Q: What does SCAN0 give for C16H4F6P2Te2 (space group P-1, triclinic)?
A: The calculated lowest direct bandgap is 2.562 eV.

Task: estimate the DFT-r2SCAN result for SnCs2Cl3Br (space group I4mm, tetragonal).
Answer: calculated lowest direct bandgap 1.738 eV

Q: What does r2SCAN+SOC give for CaInSn (space group P63/mmc) (at 1 GPa)?
A: The N(E) within ~0.2 eV of EF is 0.312 states/eV per atom.

Q: What does HSE06+D3 give for Al2ZnSe4 (space group R-3m, rhombohedral) (+1% biaxial strain in the (0001) plane)?
A: The electron effective mass is 0.18 m_0.

Task: estimate the DFT-r2SCAN result for Co3TiB2 (space group P6/mmm, hexagonal).
Answer: magnetic moment 0.07 μB/atom

Task: estimate the r2SCAN+rVV10 result for In2ZrSe3 (space group P21/m) (-2.4% biaxial strain in the (010) plane).
Answer: energy difference ΔE with respect to the unstrained lattice 6.459 meV/atom and average in-plane normal stress (+ tensile, − compressive) -1.653 GPa

Q: What does DFT-r2SCAN give for zinc-blende Si0.5Sn0.5 (+1.5% biaxial strain in the (111) plane, other dimensions held)?
A: The orientationally averaged effective hole mass (harmonic average) is 0.095 m_0, the energy difference ΔE with respect to the unstrained lattice is 5.957 meV/atom and the average in-plane normal stress (+ tensile, − compressive) is 2.266 GPa.

Q: What does DFT-r2SCAN give for TiCsI3 (space group P63/mmc, hexagonal) (+2% biaxial strain in the (10-10) plane) (remark: doubtful: the cells may be in different spin or electronic states, so their differences needn't come from the stated change)?
A: The N(E) within ~0.2 eV of EF is 0.570 states/eV per atom.

Task: estimate the DFT-HSE06 result for GdYIn2Al4 (space group P4/mmm).
Answer: C13 34.83 GPa, C33 144.2 GPa, C44 52.36 GPa, largest single-site spin moment (m_max) 7.154 μ_B, ν_VRH 0.199 and isotropic aggregate VP 4.960 km s⁻¹

Task: estimate the PET-OMAD-S+D3(BJ) (machine-learned potential) result for C16H10HgN4S4 (space group C2) (-2.4% biaxial strain in the (001) plane, other dimensions held).
Answer: energy difference ΔE with respect to the unstrained lattice 1.275 meV/atom and average in-plane normal stress (+ tensile, − compressive) -0.822 GPa

Q: What does DFT-HSE06 give for NiTi7 (space group Im-3m, cubic)?
A: The calculated energy band gap is 0.00 eV.

Q: What does WC give for MnCaF6 (space group P312, trigonal)?
A: The largest single-site spin moment (m_max) is 2.365 μ_B and the E − E(R-3) is 13.37 meV/atom.

Task: estimate the DFT-PBEsol result for IrTi (space group Pmma, orthorhombic).
Answer: volume 14.6 Å³/atom
In the lab, IrTi (P4/mmm) shows a volume of 15.21 Å³/atom (diffraction).

Q: What does SevenNet-l3i5 (machine-learned potential) give for PbIrBaO6 (space group P312, trigonal)?
A: The E_form is -1.28 eV per atom.

Q: What does vdW-DF-C09 give for SiBi4Se7 (space group P-3m1, trigonal) (remark: doubtful: it includes the strain energy of another functional's geometry)?
A: The E_form is -0.35 eV per atom.

Task: estimate the DFT-PBEsol result for CdHgZn2Te4 (space group Pm) (+2.4% biaxial strain in the (001) plane).
Answer: energy difference ΔE with respect to the unstrained lattice 8.066 meV/atom and average in-plane normal stress (+ tensile, − compressive) 1.770 GPa